DFT results

## MoTi2CN2 (space group I4mm), under 8 GPa pressure
OFR2 results
calculated band gap: 0.00 eV

## BaSrO4 (space group C2/m)
GW (G₀W₀@HSE06) results
calculated band gap: 6.12 eV

## AlAuPt2 (space group P4/mmm)
MACE-MPA-0 (machine-learned potential) results
remark: without LO-TO splitting
top optical phonon: 298 cm⁻¹

## ULi4O5 (space group I4/m)
HSE results
calculated smallest direct gap: 4.200 eV

## ordered Zr2FePtSb0.5As1.5 (space group C2), under biaxial strain of -3% in the (100) plane
r²SCAN results
remark: doubtful
mean electron mass: 0.64 electron masses

## MnSbS2Br (space group C2/m), -3% equibiaxial strain in (001), other strain components zero
HSEsol results
largest spin moment on one atom: 4.515 μB

## C4H12Al2B12Cl12 (space group P2_1/c), under 2 GPa pressure
r²SCAN+D3(BJ) results
calculated band gap: 3.42 eV

## Pd3YbB2 (space group P6/mmm)
r²SCAN results
remark: doubtful: two programs disagree under PBEsol
density of states within about 0.2 eV of the Fermi level: 0.359 states/eV per atom

## Co8Mn (space group I4/mmm)
GGA-PBEsol results
density of states within about 0.2 eV of the Fermi level: 1.071 states/eV per atom
spin polarisation near the Fermi level: -49.71 %
largest spin moment on one atom: 2.844 μB

## PbTi3 (space group Pm-3m)
EAM (force field) results
bulk modulus: 107 GPa

## FeMnTi2 (space group P4/mmm), ordered, space group P4/mmm, 33% unlike pairs
PET-OMat-S (machine-learned potential) results
energy relative to the Fm-3m order: -2.878 meV/atom

## Nb7Ge (space group I4/mmm), +1.5% uniaxial strain along [110]
GGA-PBEsol results
density of states within about 0.2 eV of the Fermi level: 1.091 states/eV per atom
energy relative to the unstrained cell: 1.399 meV/atom
uniaxial stress, positive in tension: 1.794 GPa

## zinc-blende cadmium telluride (space group F-43m), +1.5% shear deformation between [001] and [110]
MS0 results
calculated band gap: 0.91 eV
expt.: unstrained CdTe (F-43m): band gap = 1.5 eV (bulk)

## disilver trioxide (space group Fdd2), under biaxial strain of -2% in the (100) plane
r²SCAN results
lattice constant a: 10.67 Å
lattice constant b: 12.66 Å
lattice constant c: 3.607 Å
density: 7.189 g/cm³
mean distance to the nearest neighbour: 1.980 Å
shortest distance from Ag to its first shell of neighbours: 1.962 Å
expt.: Ag2O3 (Fdd2): a = 10.49, b = 12.869, c = 3.664 Å (diffraction, on the paper's own axes); unstrained Ag2O3 (Fdd2): density = 7.084 g/cm³

## Ba2MgSe2F2 (space group P-4m2), on the lattice of Ba2CdSe2F2
GGA-PBEsol results
shear modulus (Hill average): 24.24 GPa
Young's modulus (Hill average): 61.84 GPa
elastic constant C11: 89.44 GPa
elastic constant C12: 19.94 GPa
elastic constant C13: 34.92 GPa

## ilmenite-type nickel titanium oxide, under 4 GPa pressure
WC results
largest spin moment on one atom: 1.518 μB
expt.: NiTiO3 (R-3) at ambient pressure: ordered moment = 2.25 μB (for Ni)